Calculated properties

Measurements on ZnTe (F-43m) at ambient pressure find a band gap of 2.39 eV (2 K). Calculations on ZnTe (space group P6$_4$22, No. 181) (at 4 GPa) with TPSSh yield a calculated minimum vertical band gap of 1.476 eV.
Calculations on LaLuO$_3$ (space group P3m1, No. 156) (+1.6% biaxial strain in the (11-20) plane, other dimensions held) with DFT (PBEsol) yield an energy relative to the unstrained structure of 5.527 meV per atom and a mean in-plane stress (negative in compression) of 4.092 GPa.
With DFT (PBEsol), we obtain for Pd$_9$AgBi$_2$ (space group P4/mmm, No. 123) (at 4 GPa) a V/N of 15.8 Å³/atom.
Calculations on CSe (space group Pnma, No. 62) with r2SCAN+rVV10 yield a V/N of 26.6 Å³/atom.
With GW (G0W0@HSE06), we obtain for BiNS$_2$F$_6$ (space group Cmmm, No. 65) (+2.25% shear strain between [100] and [010]) a calculated band gap of 5.63 eV.
Calculations on Mn$_2$AlB$_2$ MAB phase (spins up-up-down) with OFR2 yield a net spin moment of 0.13 Bohr magnetons per atom.
With DFT (PBEsol), we obtain for MgAsF$_5$ (space group Immm, No. 71) a minimum optical phonon frequency ω$_{min}$ at the Γ point (imaginary modes negative) of -267.3 1/cm, an average high-frequency dielectric constant of 2.726 and an isotropically averaged refractive index n(λ → ∞) of 1.651.
With rev-vdW-DF2, we obtain for CdAl$_2$SnO$_6$ (space group P$\bar{3}$m1, No. 164) (-1% biaxial strain in the (0001) plane) a V/N of 11.8 Å³/atom.
Calculations on Sr4Zr4O11 (space group Amm2) with v2-sregTM (remark: doubtful: the gap is so narrow that the bands may be inverted) yield a m$_h$* (harmonic average over directions) of 0.958 m_0.
With rVV10, we obtain for Ag$_2$Te$_3$ (space group R$\bar{3}$m, No. 166) a formation energy of 0.03 eV atom⁻¹.
Calculations on Sc$_2$FeCo$_3$ (space group R$\bar{3}$m, No. 166) (-0.8% biaxial strain in the (0001) plane) with r2SCAN meta-GGA yield a net spin moment of 0.84 Bohr magnetons per atom.
Calculations on Nb3TiGe2Sn2 (space group P3m1) with OFR2 yield a formation energy of -0.20 eV atom⁻¹.